Within PET-OMAD-S (machine-learned potential), Ba4Zn2SbAsBi2 (Cm) is found to have a formation energy of -0.80 eV per atom.
Mg2CdZn3Se6 (P3m1) was studied in HSE, where its computed direct band gap equals 2.311 eV.
Within GGA-PBEsol, Sc$_5$YN$_6$ (P2/m, monoclinic) is found to have a compression modulus of 203 GPa.
LiCu$_2$BiS$_4$ (I$\bar{4}$2m, tetragonal) was studied in PET-MAD-S 1.6 (machine-learned potential), where its lowest optical phonon frequency at Γ (imaginary shown as negative) equals 73.63 1/cm.
MoFe$_4$ (Fmmm, orthorhombic) was studied in DFT-LDA, where its DOS near E$_F$ (about ±0.4 eV) equals 0.948 states/eV per atom, its DOS spin polarization near E$_F$ equals 9.91 % and its largest on-site spin moment equals 2.387 μB.
Zr$_2$GaSb$_3$ (P$\bar{4}$m2, tetragonal) was studied in r²SCAN, where its formation energy equals -0.66 eV per atom.
BaCaIr$_2$Ge$_6$ (Amm2, orthorhombic) was studied in r2SCAN+SOC, where its DOS near E$_F$ (about ±0.2 eV) equals 0.364 states/eV per atom.
As measured, unstrained KTaO3 (Pm-3m) has a volume of 12.69 Å³/atom (298 K, diffraction). Within GGA-PBEsol, KTaO3 (Pm-3m) (+2.4% uniaxial strain along [001]) is found to have a volume of 12.9 A^3/atom.